Calculated properties

## Sn3Te4 (space group Cmmm)
r2SCAN results
rigidity modulus: 16 GPa
elastic modulus: 41 GPa

## six-layer hexagonal BaRuO3
r²SCAN+DMFT at 600 K, paramagnetic, with an assumed rate for phonons results
ρ(T = 600 K) calculated within DMFT: 274 micro-ohm cm

## L12 ScIr3 (space group Pm-3m)
r2SCAN results
enthalpy of formation: -0.66 eV per atom

## LaCu2Sb2(101) surface (space group P4/nmm)
r²SCAN+rVV10 results
E_surf: 0.82 J m-2

## Ge2N3H(110) surface (space group Cmc2_1)
r2SCAN results
VBM depth below vacuum: 6.51 eV

## NaCd4O5 (space group Immm)
r²SCAN+rVV10 results
bulk modulus B: 128 GPa

## RbHI2 (space group I4/mcm)
r2SCAN results
ρ_calc: 3.70 g cm⁻³
decomposition energy ΔEd (compound minus competing phases): 9 meV atom⁻¹
atomization energy per atom: 2.28 eV per atom

## BaLa2O4(111) surface (space group Cmce)
r2SCAN results
E_surf: 0.50 J m-2

## β-NaFeO2-type MgSiN2, temperature: 900, bands: hse06, carriers: holes, doping: 19
derived from AMSET without the carriers' screening of phonons (r²SCAN's bands fitted to HSE06's, with spin-orbit coupling), and from the phonons' Boltzmann equation (r²SCAN) results
ZT_max (p-type, T = 900 K, κph scaled from 300 K): 0.0265

## β-MoB2 (space group R-3m)
r2SCAN results
mean atomic volume: 9.1 Å³ per atom
experimental value: MoB2 (P6/mmm): volume = 8.36 Å³/atom (diffraction)

## Ba3Nb2S7 (space group I4/mmm)
phonons alone in r²SCAN, at 300 K results
r2SCAN electron mean free path at 300 K, including any spin-orbit correction: 6.1 nm
r2SCAN electron-phonon resistivity at 300 K, SOC-corrected where applicable: 56.43 micro-ohm cm

## scheelite-type AgTcO4 (space group I41/a), (112) surface
r2SCAN results
E_surf: 0.24 J m-2

## CuAs (space group P6_3/mmc)
r²SCAN with the coupling to phonons results
r2SCAN electronic specific heat coefficient γ, including any spin-orbit correction: 3.77 mJ/(mol K²)

## shandite-type Ni3Tl2S2
r²SCAN+rVV10 results
remark: the magnetic order is undecided
net magnetic moment μ: 0.06 μB per atom

## MnFeCo2 (space group P4/mmm), compare: elements
LDA results
volume V calculated within the local density approximation (LDA): 10.70 Å³ per atom
LDA formation energy: 0.136 eV per atom
LDA max. site moment: 2.68 μ_B

## CsGdS4 (space group P4/nbm)
HSE06 results
calculated Eg (direct): 2.33 eV